Simulation summary

Experiment gives HgS (F-43m) an optical gap of 0.54 eV (film, absorption edge from transmission and reflection). Within r2SCAN0, metacinnabar (HgS) is found to have a calculated band gap of 1.17 eV. EuBi2O4Br (P4/mmm) ((001) plane strained biaxially by +2.4%, remaining dimensions unchanged) was studied in PBE, where its calculated band gap equals 0.00 eV. HfSnGeSi3N8 (Pm) (at 6 GPa) was studied in PBE, where its cell length a equals 7.844 Å, its b-axis lattice constant equals 3.081 Å, its lattice constant c equals 7.907 Å, its density ρ equals 5.450 g/cc, its average distance from each atom to its closest neighbor equals 1.793 Å and its minimum first-shell coordination distance d_min of N equals 1.690 Å. In experiments on IrNb (P4/mmm), the volume is 15.68 Å³/atom (diffraction). Within PBEsol, IrNb (P4/mmm) is found to have a cell volume per atom of 15.6 Å³ per atom. LaLuAl2O6 (P4/mmm) (at 7.5 GPa) was studied in PBEsol (remark: doubtful), where its harmonic average of the effective mass of holes over crystal directions equals 0.850 m_e. Pb2HfTiO6 (P4mm) was studied in SevenNet-l3i5 (machine-learned potential), where its lowest zone-centre optic mode frequency (negative when imaginary) equals -65.19 cm⁻¹. Experiment gives unstrained WS2 (3R, R3m) a density of 7.73 g/cm³. Experiment gives unstrained WS2 (rhombohedral, R3m) a = 3.162, c = 18.5 Å. rhombohedral WS2 ((0001) biaxial strain, ε = -4.5%) was studied in PBE+D3(BJ), where its cell length a equals 3.015 Å, its lattice constant c equals 18.53 Å, its density ρ equals 8.469 g/cc, its average distance from each atom to its closest neighbor equals 2.382 Å, its minimum first-shell coordination distance d_min of W equals 2.382 Å and its longest W–X distance (X = first-shell neighbor) equals 2.383 Å. As measured, HfN (cubic, Fm-3m) has a density of 13.84 g/cm³ (theoretical). Within PBEsol, HfN (F-43m) is found to have a cell length a of 4.867 Å, a density ρ of 11.09 g/cc, an average distance from each atom to its closest neighbor of 2.107 Å, a minimum first-shell coordination distance d_min of Hf of 2.107 Å and a longest Hf–X distance (X = first-shell neighbor) of 2.107 Å. Ta3N5 (Imm2) ((001) biaxial strain, ε = -3%) was studied in HSE06@PBE, where its calculated direct gap Eg,dir equals 2.594 eV. Within rVV10, ScNbSn2F6 (Amm2) is found to have a formation energy from the elements of -2.37 eV atom⁻¹. ordered Ge0.1875Si0.8125 (Cm) ((001) biaxial strain, ε = +0.8%) was studied in PBE, where its calculated direct gap Eg,dir equals 0.850 eV. Within LDA, a 2D slab of GeSe (uniaxial strain of +1% in the sheet plane, transverse to the shortest primitive vector) is found to have an electron affinity of 3.65 eV. Experimentally, BP (F-43m) has a band gap of 2.0 eV (298 K). wurtzite BP was studied in LDA, where its calculated band gap equals 0.79 eV. ZrSnS2Se2 (P3m1) (+2% [1-100] uniaxial strain) was studied in PBE+D3(BJ), where its harmonic average of the effective mass of holes over crystal directions equals 0.536 m_e, its strain energy equals 3.117 meV per atom and its applied uniaxial stress (σ > 0 for tension) equals 2.138 GPa. CsBiF6 (R-3) (shear strain of +1.8% between the [1-100] and [0001] directions) was studied in PET-MAD-S 1.6 (machine-learned potential), where its strain energy equals 0.003 meV per atom and its shear stress equals 0.022 GPa. Experimentally, LiCuO (I4/mmm) has a volume of 11.50 Å³/atom (diffraction). Within PBE, LiCuO (Cmcm) is found to have a cell volume per atom of 13.2 Å³ per atom.